CdTe (cadmium telluride), +1.5% shear strain between [110] and [001]; LDA (remark: without LO-TO splitting); highest optical phonon frequency at Γ: 152 cm⁻¹; vs expt.: unstrained CdTe (F-43m): highest zone-centre phonon 141 cm⁻¹ (Raman scattering)
ZnZrH6 (zinc zirconium hydride) in R-3m; PET-OMAD-S (machine-learned potential) (remark: without LO-TO splitting); highest optical phonon frequency at Γ: 1238 cm⁻¹
Ge3N4 in P31c; r2SCAN (remark: without LO-TO splitting); highest optical phonon frequency at Γ: 900 cm⁻¹; vs expt.: Ge3N4 (Fd-3m): highest zone-centre phonon 856 cm⁻¹ (powder, Raman spectroscopy)
BiCl (bismuth chloride) in C2/m; r2SCAN+D3(BJ) (remark: without LO-TO splitting); highest optical phonon frequency at Γ: 227 cm⁻¹
L10-ordered GaMn; PBEsol (remark: without LO-TO splitting); highest optical phonon frequency at Γ: 273 cm⁻¹
Ca2TiMnO6 (calcium titanium manganese oxide) in P4/mmm; MACE-MPA-0 (machine-learned potential) (remark: not the ground state; without LO-TO splitting); highest optical phonon frequency at Γ: 725 cm⁻¹
GaSc2N3 in P-3m1; MACE-MPA-0 (machine-learned potential) (remark: without LO-TO splitting); highest optical phonon frequency at Γ: 620 cm⁻¹
WS3 (tungsten sulfide) in Pm-3m, +2.4% biaxial strain in the (111) plane, other dimensions held; GFN1-xTB (tight binding) (remark: without LO-TO splitting); highest optical phonon frequency at Γ: 360 cm⁻¹
Ti-Pd-Zn compound Ti2PdZn in P4/mmm, -3% biaxial strain in the (001) plane; PBEsol (remark: without LO-TO splitting); highest optical phonon frequency at Γ: 244 cm⁻¹
BaB2C6 in Amm2; PET-OMat-S (machine-learned potential) (remark: without LO-TO splitting); highest optical phonon frequency at Γ: 1389 cm⁻¹
SbTe in Fm-3m; PBEsol (remark: without LO-TO splitting); highest optical phonon frequency at Γ: 125 cm⁻¹
PbF2 (lead fluoride) in P41212; PBEsol (remark: without LO-TO splitting); highest optical phonon frequency at Γ: 364 cm⁻¹; vs expt.: PbF2 (Fm-3m): highest zone-centre phonon 257 cm⁻¹ (300 K, Raman scattering)
Ta3PtSi4 in Pm; MACE-MPA-0 (machine-learned potential) (remark: doubtful: it relaxed to a cell whose proportions differ from the given one's by over 8%; without LO-TO splitting); highest optical phonon frequency at Γ: 380 cm⁻¹
Ti-Pt-Al compound TiPtAl2 in Pmc21; EAM (force field) (remark: without LO-TO splitting); highest optical phonon frequency at Γ: 324 cm⁻¹
MgSiN2 in R3m; AM05 (remark: without LO-TO splitting); highest optical phonon frequency at Γ: 1045 cm⁻¹; vs expt.: MgSiN2 (wurtzite-derived orthorhombic, Pna21): highest zone-centre phonon 1026 cm⁻¹ (powder, Raman)
TiAsCl in P3m1, +1% biaxial strain in the (0001) plane, other dimensions held; PET-OMAD-S+D3(BJ) (machine-learned potential) (remark: without LO-TO splitting); highest optical phonon frequency at Γ: 301 cm⁻¹
R8 Si in R-3, +1% uniaxial strain along [0001]; PBE (remark: without LO-TO splitting); highest optical phonon frequency at Γ: 468 cm⁻¹; vs expt.: unstrained Si (diamond, Fd-3m): highest zone-centre phonon 15.56 THz, or 519 cm⁻¹ (Raman spectroscopy)
GaP (gallium phosphide), +4.5% shear strain between [110] and [001]; PBE+D3(BJ) (remark: without LO-TO splitting); highest optical phonon frequency at Γ: 369 cm⁻¹; vs expt.: unstrained GaP (zinc blende, F-43m): highest zone-centre phonon 367 cm⁻¹ (Raman spectroscopy)
Y2GaPb2As (yttrium gallium lead arsenide) in Amm2; PET-MAD-S 1.6 (machine-learned potential) (remark: without LO-TO splitting); highest optical phonon frequency at Γ: 175 cm⁻¹
CdHgI4 (cadmium mercury iodide) in P-4m2, -2.25% biaxial strain in the (001) plane; PBE+D3(BJ) (remark: without LO-TO splitting); highest optical phonon frequency at Γ: 167 cm⁻¹
1T-TaSe2, -1.5% biaxial strain in the (0001) plane; PBE+D3(BJ) (remark: without LO-TO splitting); highest optical phonon frequency at Γ: 275 cm⁻¹
AlPb2TaO6 (aluminum lead tantalum oxide) in Pmm2; SevenNet-l3i5 (machine-learned potential) (remark: without LO-TO splitting); highest optical phonon frequency at Γ: 703 cm⁻¹
SrC2-II in C2/c, -3% uniaxial strain along [001], other dimensions held; PBE (remark: without LO-TO splitting); highest optical phonon frequency at Γ: 1874 cm⁻¹; vs expt.: unstrained SrC2 (I4/mmm): highest zone-centre phonon 1850 cm⁻¹ (powder)
Y3In2N5 (yttrium indium nitride) in R-3m; r2SCAN (remark: without LO-TO splitting); highest optical phonon frequency at Γ: 584 cm⁻¹
GaBNAs in P-6m2, +2% uniaxial strain along [11-20]; PBE+D3(BJ) (remark: without LO-TO splitting); highest optical phonon frequency at Γ: 897 cm⁻¹
InGaN2 (indium gallium nitride) in P3m1, +3.6% shear strain between [0001] and [1-100]; PBEsol (remark: without LO-TO splitting); highest optical phonon frequency at Γ: 645 cm⁻¹
GeZrO4 in R-3m; PBEsol (remark: without LO-TO splitting); highest optical phonon frequency at Γ: 563 cm⁻¹; vs expt.: GeZrO4 (I41/a): highest zone-centre phonon 802 cm⁻¹ (powder, Raman spectroscopy)
HgPbSSe in R3m; PET-OMAD-S (machine-learned potential) (remark: without LO-TO splitting); highest optical phonon frequency at Γ: 192 cm⁻¹
AlGa5Se6 (aluminum gallium selenide), 2D sheet, -0.75% biaxial strain in its plane; PBE (remark: without LO-TO splitting); highest optical phonon frequency at Γ: 383 cm⁻¹
Ga-Al-Bi compound GaAlBi2 in P3m1, -1.6% uniaxial strain along [0001]; PBEsol (remark: without LO-TO splitting); highest optical phonon frequency at Γ: 286 cm⁻¹
zinc blende CdO; WC (remark: without LO-TO splitting); highest optical phonon frequency at Γ: 334 cm⁻¹; vs expt.: CdO (rocksalt, Fm-3m): highest zone-centre phonon 262 cm⁻¹ (infrared measurements)
HfZrO4 (hafnium zirconium oxide) in P-4m2; LDA (remark: without LO-TO splitting); highest optical phonon frequency at Γ: 672 cm⁻¹